Computed values

Within PBE, Pb2ZrTiO6 (space group P4/mmm) is found to have a hole effective mass (harmonic mean over directions) of 0.420 m₀. L12 ScGa3 was studied in vdW-DF-C09, where its atomic volume equals 16.9 Å3/atom. As measured, it has a volume of 17.17 Å³/atom (diffraction). Li2GeMoO6 (space group R-3, No. 148) (at 6 GPa) was studied in HSE06@PBE, where its calculated energy gap equals 4.14 eV. Within r2SCAN, HfZrTiN3 (space group P3m1) (+1.6% biaxial strain in the (0001) plane) is found to have an average DOS within approximately ±0.4 eV of the Fermi level of 0.351 states/eV per atom, a strain energy E_s of 8.656 meV atom⁻¹ and an average of the two in-plane principal stresses (tension taken as positive) of 7.755 GPa. Within PBEsol, In3Ga4P7 (space group R3m, No. 160) is found to have an electron effective mass of 0.10 m₀. In4P3As (space group I-42m, No. 121) was studied in GFN1-xTB (tight binding), where its bulk modulus K equals 64 GPa. Within LDA, Ag4ClI3 (space group P3m1, No. 156) (+1% uniaxial strain along [11-20]) is found to have a calculated lowest direct band-gap energy E_dir of 0.772 eV. Within PBE, EuCo2Si2 (space group I4/mmm) (-3% biaxial strain in the (001) plane) is found to have a strain perpendicular to the (001) plane of 3.215 %. Within PET-MAD-S 1.6 (machine-learned potential), Al2PAs (space group P3m1, No. 156) is found to have an atomic volume of 21.7 Å3/atom. Within PBEsol, VNbO4 (space group Pmma, No. 51) (spins ferromagnetic) (remark: doubtful: the average over energy may be far from the value at the Fermi level itself, and can even change the other way) is found to have an average DOS within approximately ±0.4 eV of the Fermi level of 0.326 states/eV per atom and a spin polarisation near the Fermi level of 50.47 %. Within LDA, Zn2SSe (space group P-4m2) is found to have an atomic volume of 19.9 Å3/atom. NbWAs2P2 (space group Cm, No. 8) (-3% uniaxial strain along [001]) was studied in PET-OMat-S (machine-learned potential), where its atomic volume equals 16.6 Å3/atom. TiVO4 (space group I-4m2, No. 119) (started as Pmn21) was studied in r2SCAN (remark: doubtful: it includes the strain energy of another functional's geometry), where its total-energy difference E − E_P21/c equals 18.63 meV atom⁻¹. IrCo (space group R-3m, No. 166) (+2.4% uniaxial strain along [11-20]) was studied in LDA, where its total magnetic moment per atom equals 0.00 μB/atom. GaSb3Se3Te3 (space group Cm, No. 8) was studied in PET-MAD-S 1.6 (machine-learned potential) (remark: doubtful: it includes the strain energy of another functional's geometry), where its formation energy equals -0.18 eV/atom. K2TaBiO6 (space group P4/mmm, No. 123) was studied in r2SCAN, where its average DOS within approximately ±0.2 eV of the Fermi level equals 0.146 states/eV per atom. Cd2PbSSe2 (space group I-4m2, No. 119) was studied in PBE, where its electron effective mass equals 0.27 m₀. Within HSE06, a sheet of BiSb3Se2Te4 (-0.8% uniaxial strain in its plane, at right angles to a shortest lattice vector) is found to have a calculated energy gap of 1.03 eV. B2 LaHg was studied in MACE-MPA-0 (machine-learned potential), where its atomic volume equals 30.1 Å3/atom. When it is measured, the volume is 28.25 Å³/atom (diffraction). corundum-type Ga2O3 (-1% biaxial strain in the (0001) plane) was studied in PBE, where its calculated lowest direct band-gap energy E_dir equals 3.150 eV. In experiments on unstrained Ga2O3 (α (corundum), R-3c), the smallest direct gap is 5.3 eV. Within r2SCAN+rVV10, Ru3Ni (space group Cmc21, No. 36) (-1% uniaxial strain along [001]) is found to have an average DOS within approximately ±0.2 eV of the Fermi level of 1.024 states/eV per atom. Zn5S4Te (space group I-4m2) (+0.5% biaxial strain in the (001) plane) was studied in PBEsol, where its strain perpendicular to the (001) plane equals -0.583 %. A sheet of VSnS2Se2 was studied in rSCAN (remark: doubtful), where its E_vac − E_F equals 5.70 eV. Within rSCAN, AuCu3-type ThSn3 (-3% biaxial strain in the (001) plane, other dimensions held) is found to have an average DOS within approximately ±0.2 eV of the Fermi level of 0.643 states/eV per atom, an average Fermi velocity of 6.203 10⁵ m/s, a strain energy E_s of 26.21 meV atom⁻¹ and an average of the two in-plane principal stresses (tension taken as positive) of -5.672 GPa.